Computed values

Compound & Symmetry & System & Functional & Result & experiment \\
\hline
GeSi2 (1 0 0) surface & P21/m, monoclinic & 11.0 Å thick hydrogen-passivated film & DFT (PBEsol) & calculated E_g^dir 1.030 eV & - \\
Ga2Al2P3As & P3m1 & (11-20) surface, 7.8 Å film & DFT (PBEsol) & calculated E_g^dir 1.717 eV & - \\
Mo2S3Se & Pmc21 & - & DFT-LDA & calculated E_g^dir 1.397 eV & - \\
InNbO3 & R-3, rhombohedral & two-dimensional crystal, 2 layers thick & HSE12 & calculated E_g^dir 2.070 eV & - \\
RaAgSF & P4/nmm, tetragonal & - & r2SCAN meta-GGA & calculated E_g^dir 1.689 eV & - \\
Lu2Zr2O7 (0 1 0) surface & C2/m, monoclinic & 9.2 Å thick & HSE06 hybrid DFT & calculated E_g^dir 5.072 eV & - \\
Sc4SbBi3 & P2/c & (110) surface, 10.6 Å film & TASK & calculated E_g^dir 0.277 eV & - \\
K2NaGaAs2 & - & thin (010)-oriented layer, about 7 Å thick, with cesium in place of the outermost potassium & r2SCAN meta-GGA & calculated E_g^dir 0.647 eV & - \\
Sr5Sn2 & - & thin (001)-oriented layer, about 8 Å thick, with lead in place of the outermost tin & HSE06 hybrid DFT & calculated E_g^dir 0.251 eV & - \\
In2SSe2 & C2/m, monoclinic & two-dimensional crystal, 2 layers thick & HSE06+D3(BJ) & calculated E_g^dir 2.243 eV; harmonic average of the effective mass of holes over crystal directions 0.323 m_e & - \\
K3NbO2S2 (1 1 0) surface & Fmm2, orthorhombic & 6.9 Å thick & DFT (PBEsol) & calculated E_g^dir 3.080 eV & - \\
AgAlSe2 (silver aluminium diselenide) & P3m1, trigonal & (11-20) slab, 5.6 Å thick & HSEsol & calculated E_g^dir 2.471 eV & bulk AgAlSe2 (I-42d): band gap 2.55 eV \\
PbBi2S4 & R-3m, rhombohedral & - & DFT-LDA & calculated E_g^dir 0.674 eV & - \\
BeAg2SnSe4 & I-4 & (100) surface, 5.9 Å film & N12-SX & calculated E_g^dir 0.860 eV & - \\
NaIrS2 (10-10) surface & P-3m1, trigonal & 15.7 Å thick & HSE06 hybrid DFT & calculated E_g^dir 1.210 eV & - \\
PdTl2Br2Cl4 (1 0 0) surface & I4/mmm, tetragonal & 10.4 Å thick & HSE06 hybrid DFT & calculated E_g^dir 1.817 eV & - \\